Simulation summary

Al1 Cs2 H5 (No. 123) by PBEsol -> static relative permittivity 9
GeS2 (Pna21) by r2SCAN -> static relative permittivity 8
Ruddlesden–Popper Sr3Ti2O7 by r2SCAN (remark: doubtful: two programs disagree under PBEsol) -> static relative permittivity 129; vs expt.: static permittivity = 57.9 (Ruddlesden-Popper n=2, ceramic, 300 K, dielectric measurement)
K2SnSe3 (P-1), -1% biaxial strain in the (001) plane by PBEsol -> static relative permittivity 9